When Y2AlGe2 (space group Immm) is calculated with r2SCAN, the elastic constant (C44) is 49.0 GPa, the elastic constant (C55) is 77.2 GPa and the elastic constant (C66) is 55.6 GPa.
When ordered Ba0.25Sr0.25Ca0.5Se (space group P2/m) is calculated with r2SCAN+rVV10, the mean Bader charge (Ba) is 1.40 e, the mean Bader charge (Sr) is 1.51 e, the mean Bader charge (Ca) is 1.51 e and the mean Bader charge (Se) is -1.48 e.
When Hf2Zn (space group I4/mcm) is calculated with r2SCAN, the unscreened plasma energy of free electrons is 3.18 eV, the least unscreened plasma energy over polarisations is 2.92 eV, the lowest plasmon is 16.74 eV, the plasmonic quality −ε1/ε2 at 633 nm is 0.09, the sunlight absorbed by an opaque piece is 39 % and the daylight through a 10 nm film is 21 %.
We ran r2SCAN+rVV10 on CaSbS2I (space group C2/m) and found that its theoretical least direct gap with spin-orbit coupling is 1.24 eV.
When CsRb2TcBr8 (space group P2/m) is calculated with r2SCAN+rVV10, the net moment is 0.00 μB per atom.
We ran r2SCAN shifted to the HSE06 gap on Rb3Nb(O2)4 (space group I-42m) and found that its refractive index at long wavelengths is 1.70, its electronic permittivity is 2.88, its refractive index at 589 nm is 1.72, its birefringence at long wavelengths is 0.076, its birefringence at 589 nm is 0.076 and its Abbe number is 47.
We ran r2SCAN on Y2PtAgGa4 (space group Amm2) and found that its states at the Fermi level per eV per atom of its element (Y 4d) is 0.51, its states at the Fermi level per eV per atom of its element (Pt 5d) is 0.14, its states at the Fermi level per eV per atom of its element (Ag 4d) is 0.056, its states at the Fermi level per eV per atom of its element (Ga 4s) is 0.021 and its states at the Fermi level per eV per atom of its element (Ga 4p) is 0.17.
We ran r2SCAN on YScAg6 (space group C2/m) and found that its mean Bader charge (Y) is 1.72 e, its mean Bader charge (Sc) is 1.61 e and its mean Bader charge (Ag) is -0.55 e.
We ran r2SCAN with spin–orbit coupling on FrRb3S2 (space group P-4m2) and found that its valence spin splitting is 15 meV, its valence spin splitting coefficient α is 0.16 eV Å and its conduction spin splitting is 0.00 meV.
We ran r2SCAN on SrCaGa (space group Pnma) and found that its magnetisation is 0.11 T and its spin polarisation at Fermi level is -52 %.
When LaPd2In2 (space group P21/m) is calculated with r2SCAN, the unscreened plasma energy of free electrons is 3.83 eV, the least unscreened plasma energy over polarisations is 2.94 eV, the lowest plasmon is 10.92 eV, the plasmonic quality −ε1/ε2 at 633 nm is 0.51, the sunlight absorbed by an opaque piece is 39 % and the daylight through a 10 nm film is 38 %.
We ran r2SCAN on Mo9Se11 (space group P63/m) and found that its mean interband ε2 from 800 to 2500 nm is 11.
When hafnium digermanide (space group Fddd) is calculated with r2SCAN, the permittivity at 633 nm (ε1) is 1.9 and the permittivity at 633 nm (ε2) is 24.
When NaAgReCl6 (space group P-31c) is calculated with r2SCAN+rVV10, the mean Bader basin volume (Na) is 8.6 Å³, the mean Bader basin volume (Ag) is 19.6 Å³, the mean Bader basin volume (Re) is 13.5 Å³ and the mean Bader basin volume (Cl) is 28.1 Å³.
We ran r2SCAN on Cu2Sn3 (space group R-3c) and found that its energy of formation is 0.10 eV per atom.
We ran r2SCAN on SrRh2GaSn (space group P4/nmm) and found that its permittivity at 633 nm (ε1) is -4.8 and its permittivity at 633 nm (ε2) is 16.
We ran r2SCAN+U on Ba3NiRuIrO9 (space group P-3m1) and found that its nearest neighbours (Ru–O) is 1.90 Å, its nearest neighbours (Ir–O) is 1.94 Å, its nearest neighbours (Ni–O) is 2.07 Å and its nearest neighbours (Ba–O) is 2.88 Å.
We ran r2SCAN+rVV10 on CaLa4Y3Te8 (space group R-3m) and found that its mean Bader basin volume (Ca) is 14.2 Å³, its mean Bader basin volume (La) is 25.0 Å³, its mean Bader basin volume (Y) is 17.4 Å³ and its mean Bader basin volume (Te) is 42.3 Å³.
When NaPbBiBr6 (space group P-31c) is calculated with r2SCAN+rVV10, the mean Bader charge (Na) is 0.88 e, the mean Bader charge (Pb) is 1.21 e, the mean Bader charge (Bi) is 1.54 e and the mean Bader charge (Br) is -0.61 e.
When MnAl2I8 (space group C2/m) is calculated with r2SCAN+U+rVV10, the theoretical band gap is 3.09 eV.
We ran r2SCAN on Cu4Al3 (space group R-3) and found that its permittivity at 633 nm (ε1) is -5.6 and its permittivity at 633 nm (ε2) is 36.
We ran r2SCAN on Ni2IrZn (space group Cm) and found that its volume is 12.1 Å³ per atom.
When KGa(SeO4)2 (space group C2/m) is calculated with r2SCAN shifted to the HSE06 gap, the refractive index at long wavelengths is 1.68, the electronic permittivity is 2.84, the refractive index at 589 nm is 1.70, the birefringence at long wavelengths is 0.037, the birefringence at 589 nm is 0.038 and the Abbe number is 50.
When Cu2MnCl6 (space group P21/c) is calculated with r2SCAN+U, the electron density of states mass is 2.9 m_e, the effective density of conduction states at 300 K is 1.3e+20 per cm³, the distance to the next conduction band of its spin is 0.06 eV, the hole mass is 5.8 m_e, the hole density of states mass is 7.3 m_e and the effective density of valence states at 300 K is 4.9e+20 per cm³.
When Zr5MoN6 (space group C2/m) is calculated with r2SCAN, the elastic constant (C44) is 187 GPa, the elastic constant (C55) is 184 GPa, the elastic constant (C66) is 141 GPa, the elastic constant (C15) is -56.1 GPa, the elastic constant (C25) is 47.5 GPa and the elastic constant (C35) is -6.8 GPa.
When C6H4AgNO2 (space group P21/c) is calculated with r2SCAN+rVV10, the volume is 10.0 Å³ per atom. In experiments on it, the volume is 10.83 Å³/atom (298 K, diffraction).
We ran r2SCAN+rVV10 on Na3Bi2CrSe6 (space group C2/m) and found that its quadrupole coupling size (Cr) is 1.91 MHz and its highest NQR line (Cr) is 0.979 MHz.
We ran r2SCAN+rVV10 on Cs3Sn2GeBr9 (space group P-3m1) and found that its band centre from the valence band top (filled shells, Ge 4s) is -7.90 eV, its electrons per atom (filled shells, Ge 4p) is 1.7, its electrons per atom (filled shells, Br 4p) is 5.5 and its band centre from the valence band top (filled shells, Br 4p) is -3.88 eV.
We ran r2SCAN on TlSc2PuO8 (space group Cmmm) and found that its electrons per atom (filled shells, Tl 6s) is 0.7, its band centre from the valence band top (filled shells, Tl 6s) is -5.33 eV, its electrons per atom (filled shells, Tl 6p) is 0.6, its band centre from the valence band top (filled shells, Tl 6p) is -3.13 eV, its electrons per atom (filled shells, Sc 3d) is 1.1 and its band centre from the valence band top (filled shells, Sc 3d) is -2.64 eV.
We ran r2SCAN on the 121Sb Mössbauer effect in Li3PuSb2 (space group P-3m1) and found that its isomer shift against InSb (Sb) is 1.52 mm/s, its quadrupole coupling (Sb) is -1.50 mm/s, its field gradient Vzz (Sb) is 3.43 ×10²¹ V/m² and its field gradient's asymmetry (Sb) is 0.57.
We ran r2SCAN on Y2Rh2Cu (space group Immm) and found that its plasma frequency is 4.08 eV, its rms Fermi velocity is 4.80 ×10⁵ m/s, its resistivity times mean free path is 15.0 ×10⁻¹⁶ Ω m², its lowest plasma frequency is 3.66 eV, its highest plasma frequency is 4.49 eV and its resistivity times mean free path along best axis is 11.3 ×10⁻¹⁶ Ω m².
We ran r2SCAN+rVV10 shifted to the HSE06 gap on K3Sc2UTe6 (space group C2/m) and found that its refractive index at long wavelengths is 2.60, its electronic permittivity is 6.77, its refractive index at 589 nm is 2.60, its birefringence at long wavelengths is 0.324, its birefringence at 589 nm is 0.206 and its onset of direct absorption at 1 per μm is 1.32 eV.